With r2SCAN+rVV10, we obtain for Bi8S3 (R-3m) a V/N of 30.8 Å³/atom.

With r2SCAN+rVV10, we obtain for monoclinic AgHgBr$_2$Cl (P2$_1$/m, No. 11) a V/N of 27.6 Å³/atom.

As measured, SmCuTeS (Pbca) has a volume of 22.36 Å³/atom (153 K, diffraction). With DFT (r2SCAN), we obtain for SmCuTeS (Pbca) a V/N of 22.7 Å³/atom.

With DFT (r2SCAN), we obtain for tetragonal YPt$_3$Si (P4mm, No. 99) a V/N of 17.7 Å³/atom.